Computed values

[PBEsol] ZrS₂ (Pca2₁, no. 29), (100) slab, 6.4 Å thick: valence band maximum below the vacuum level = 4.3 eV [experiment: ZrS2 (P-3m1): ionisation energy 6.9 eV (single crystal, (001) face, photoemission threshold)]
[revPBE+D3(BJ)] Al2NP (P3m1), (11-20) surface, 8.7 Å film: valence band maximum below the vacuum level = 5.1 eV
[HSEsol] Al6Te2SSe3, As substituting for Se (site 2 of 2) in a sheet, 1 in 9 (remark: doubtful): valence band maximum below the vacuum level = 5.9 eV
[vdW-DF-C09] W₂S₃Se (Pm, no. 6), 2D form, 1 ML (remark: doubtful): valence band maximum below the vacuum level = 5.6 eV
[HSE06@PBE] MgZnSSe (R3m, no. 160), (112̄0) slab, 6.0 Å thick: valence band maximum below the vacuum level = 6.7 eV
[PBE0@PBE] InGa₄AlN₆ (Cm, no. 8), (010) slab, 4.9 Å thick: valence band maximum below the vacuum level = 6.9 eV
[PBE] LaCuOS (P4/nmm, no. 129), (100) slab, 6.0 Å thick: valence band maximum below the vacuum level = 3.6 eV
[PBE] alpha-LiAlO₂, (112̄0) slab, 7.0 Å thick: valence band maximum below the vacuum level = 5.6 eV
[WC] YInN₂ (I4₁/amd, no. 141), (001) slab, 11.6 Å thick: valence band maximum below the vacuum level = 3.6 eV
[rev-vdW-DF2] BaAg2TiS4 (I222), (010) surface, 10.5 Å film: valence band maximum below the vacuum level = 5.6 eV
[PBEsol] InAl₂Sb₃ (P3m1, no. 156), (112̄0) slab, 8.9 Å thick: valence band maximum below the vacuum level = 4.8 eV
[PBE+D3(BJ)] ZrSnN₂Cl₂ (C2/m, no. 12), 2D form, 1 ML: valence band maximum below the vacuum level = 7.1 eV
[PBE] In2GaSbAs2 (P3m1), (11-20) surface, 6.6 Å film: valence band maximum below the vacuum level = 4.8 eV
[HSE06@PBE] wurtzite ZnTe (P63mc), (10-10) surface, 14.8 Å film: valence band maximum below the vacuum level = 5.6 eV [experiment: ZnTe (F-43m): ionisation energy 5.79 eV]
[HSE06] Sc4S3Se3, neutral Se-on-S antisite (6-fold site) in a sheet, 20-atom cell: valence band maximum below the vacuum level = 7.0 eV
[PBEsol] C (Fd-3m), (110) surface, 6.3 Å film, hydrogen-capped: valence band maximum below the vacuum level = 3.3 eV
[LAK] MgSiO₃ (C2/m, no. 12), (100) slab, 12.6 Å thick: valence band maximum below the vacuum level = 8.1 eV
[r²SCAN] WZ GaAs, (112̄0) slab, 10.1 Å thick: valence band maximum below the vacuum level = 5.4 eV [experiment: GaAs (F-43m): ionisation energy 5.47 eV (vacuum-cleaved surface)]
[LAK] Ge, (001) slab, H-terminated 8.5 Å slab: valence band maximum below the vacuum level = 5.0 eV
[PW91] Sc₃Ga₂N₅ (C2/m, no. 12), (100) slab, 18.0 Å thick: valence band maximum below the vacuum level = 4.1 eV
[PBEsol] tetragonal AgGaS₂, (110) slab, 6.1 Å thick: valence band maximum below the vacuum level = 6.0 eV
[LDA] t-HfO₂, (100) slab, 5.4 Å thick: valence band maximum below the vacuum level = 5.1 eV
[PBEsol] scheelite ZrGeO₄, (001) slab, 5.3 Å thick: valence band maximum below the vacuum level = 7.4 eV
[PBE0@PBE] Mg₂CdZnO₄ (P4mm, no. 99), (110) slab, 11.0 Å thick: valence band maximum below the vacuum level = 6.2 eV